* NdRh₂As₂ (P4/nmm, no. 129): SCAN (remark: doubtful) density of states within about 0.2 eV of the Fermi level 0.640 states/eV per atom, spin polarisation near the Fermi level 14.12 %
* HfV₂N₃ (P3̄m1, no. 164), lattice fixed to that of HfZr₂N₃: r²SCAN density of states within about 0.2 eV of the Fermi level 0.371 states/eV per atom, spin polarisation near the Fermi level 29.57 %, largest spin moment on one atom 0.606 μB
* MnPtSn (P42/mmc): revTPSS density of states within about 0.2 eV of the Fermi level 0.436 states/eV per atom, spin polarisation near the Fermi level -14.11 %, largest spin moment on one atom 4.103 μB; vs measured: MnPtSn (cubic half-Heusler, F-43m): ordered moment 3.52 μB (for Mn, 2 K, powder neutron diffraction)
* CsCl-type ruthenium aluminide, -1.5% (001) biaxial strain: r²SCAN density of states within about 0.2 eV of the Fermi level 0.723 states/eV per atom, mean Fermi velocity 5.979 10⁵ m/s, energy relative to the unstrained cell 7.355 meV/atom, mean in-plane stress, positive in tension -5.802 GPa